Within r²SCAN+D4, KYbW2O8 (C2/c) is found to have a cell length a of 10.595 Å, a b lattice parameter of 10.239 Å, a unit-cell parameter c of 7.472 Å and an angle between the a and c axes of 130.74 deg. Within r²SCAN+rVV10, CdCl2-type Cl2Ni is found to have a cell length a of 3.449 Å and a unit-cell parameter c of 17.140 Å. Measurements on it find a = 3.478, c = 17.41 Å. B3Ca4GdO10 (Cm, no. 8) was studied in vdW-DF-cx, where its ΔE_f equals -3.10 eV per atom. Ni5Pr (P6/mmm, no. 191) was studied in r²SCAN0, where its V/N equals 14.7 Å^3/atom. In the lab, it shows a volume of 14.17 Å³/atom (diffraction). cubic AgBiBr6Cs2 was studied in revPBE (remark: the highest polar mode's), where its TO phonon frequency at Γ equals 113 cm^-1. tetragonal C2Ce (I4/mmm, no. 139) was studied in vdW-DF3-opt2, where its ΔE_f equals -0.21 eV per atom. Measurements on it find a formation enthalpy of -97.1 kJ/mol (tetragonal, 298 K). Within AM05, B1 HLi is found to have a longitudinal sound speed c_l of 10.6 km s⁻¹, a shear wave velocity of 7.26 km s⁻¹ and a θ_D of 1175 K. When it is measured, the longitudinal speed of sound is 10.15 km/s (polycrystal, 298 K, 7Li isotope, Voigt average of single-crystal constants, ultrasound), the transverse speed of sound is 6.75 km/s (polycrystal, 298 K, 7Li isotope, ultrasound) and the Debye temperature is 1190 K (calorimetric, 7LiH, low-temperature value). Within r²SCAN0, BaLa2O5Zn (I4/mcm, no. 140) is found to have a V/N of 15.2 Å^3/atom. Experiment gives BaLa2O5Zn (I4/mcm) a volume of 15.38 Å³/atom (diffraction). MnO4Pb2 (P-42_1c, no. 114) was studied in revPBE+D3, where its cell length a equals 12.839 Å and its unit-cell parameter c equals 5.167 Å. Experimentally, it has a = 12.773, c = 5.142 Å (diffraction). Within BEEF-vdW, Cl4Ta (C2/m, no. 12) is found to have a ΔE_f of -1.44 eV per atom. In the lab, it shows a formation enthalpy of -705 kJ/mol (monoclinic, 298 K). Within RPBE, tetragonal CsO2 is found to have a cell length a of 4.646 Å and a unit-cell parameter c of 7.677 Å. As measured, it has a = 6.293 Å (tetragonal). Within PBE+D3, rhombohedral AlNdO3 is found to have a high-frequency dielectric constant ε_∞ of 4.56. BaMn2P2 (I4/mmm) was studied in HSE, where its cell length a equals 4.100 Å and its unit-cell parameter c equals 13.185 Å. In the lab, it shows a = 4.037, c = 13.061 Å (diffraction). orthorhombic F3Y (Pnma, no. 62) was studied in HSE, where its calculated minimum direct energy gap equals 10.06 eV. Within HSE06+D3, K2Si4O9 (P63/m) is found to have a calculated minimum direct energy gap of 7.15 eV. scheelite-type BaO4W (I4_1/a, no. 88) was studied in revTPSS (remark: without LO-TO splitting), where its top zone-centre optical mode equals 920 cm^-1. Experiment gives it a highest zone-centre phonon of 926 cm⁻¹ (scheelite, single crystal, 300 K, Raman scattering).